Computed values

At the r²SCAN level, CsLaO2 (No. 194) shows a D_calc of 5.962 g/cm^3, an average nearest-neighbor distance of 2.640 angstrom, a cell parameter a of 3.769 angstrom, a lattice constant c of 13.76 angstrom and an average Cs-site bond length (6 nearest neighbors) of 3.138 angstrom.
According to r²SCAN, Na3Sr3P2Sb (No. 189) has a cell volume per atom of 27 Å3/atom.
According to rVV10, NbCu3 (No. 221) has an incompressibility of 144 GPa.
According to GGA-PBEsol, FeCd2Ag (No. 123) has a formation energy per atom of 0.2 eV/atom.
At the r²SCAN+D3(BJ) level, δ-AuSn (No. 194) (+1.2% equibiaxial strain in (0001)) shows a cell volume per atom of 23 Å3/atom. Experiment gives unstrained AuSn (P63/mmc) a volume of 22.35 Å³/atom (diffraction).
According to SevenNet-l3i5 (machine-learned potential), CaRhNiSi2 (No. 119) (+1.2% uniaxial strain parallel to [110]) (remark: without LO-TO splitting) has a highest phonon wavenumber at q = 0 (without LO–TO splitting) of 347 cm⁻¹.
According to r²SCAN, MgB2Se3S (Cm) has a one-third of the trace of the high-frequency dielectric tensor of 5.719 and a direction-averaged n(0) of 2.391.
At the HSE level, RbAu2PSe4 (No. 23) (1.5 GPa) shows a theoretical min. direct gap of 1.787 eV.
According to GGA-PBEsol, Ir6Zn3ZrAl2 (No. 71) (+1.5% equibiaxial strain in (100)) has a cell volume per atom of 14 Å3/atom.
According to GGA-PBEsol, HfAlSe (No. 129) has a theoretical E_gap of 0.0 eV.
According to GGA-PBEsol, A15-type V3Ge (+3.6% shear, axes [001] and [110]) (remark: without LO-TO splitting) has a highest phonon wavenumber at q = 0 (without LO–TO splitting) of 289 cm⁻¹.
At the GGA-PBEsol level, Li2MgPbSe3S (No. 1) shows a lowest zone-centre optic mode frequency (negative when imaginary) of 55.73 cm⁻¹.
At the GGA-PBEsol level, Pt8Pd (I4/mmm) shows a cell volume per atom of 15 Å3/atom.
At the HSE level, Sr2MnSnO6 (No. 87) (+1.2% equibiaxial strain in (001)) shows a theoretical E_gap of 1.8 eV.
At the SOGGA11-X level, MgSc2SeS2Te (No. 1) shows a theoretical E_gap of 4.2 eV.
According to HSE, KAuSe2 (P4/mbm) has a theoretical min. direct gap of 2.039 eV.
At the PET-OMAD-S (machine-learned potential) level, LaIn4AgS8 (R3m) shows a formation energy per atom of -0.8 eV/atom.
At the HSE level, BaPtGaSn2 (No. 42) shows a theoretical E_gap of 0.0 eV.
At the r²SCAN+rVV10+SOC level, NaAgYInI6 (No. 146) shows an average electron effective mass of 1.07 m_0.
According to r²SCAN, orthorhombic PbCl2 (8 GPa) has an incompressibility of 75 GPa. In experiments on PbCl2 (Pnma), the bulk modulus is 34 GPa (powder, high-pressure XRD equation of state).
At the HSE level, In2Ga2S3Se (Cm) shows a theoretical E_gap of 1.8 eV.
According to GGA-PBEsol, MgLaAg2 (No. 166) has a C13 of 48.07 GPa, a C33 of 61.97 GPa, a C44 of 26.84 GPa, a direction-averaged Drude plasma frequency of 4.888 eV, an unscreened plasma energy in the basal plane of 5.435 eV and a Drude plasma energy ħω_p along the c axis of 3.548 eV.
According to GGA-PBEsol, Ba2AuSi (No. 160) has an incompressibility of 15 GPa.
At the MS2 level, ZrPtSn (No. 216) shows a formation energy per atom of -1.1 eV/atom.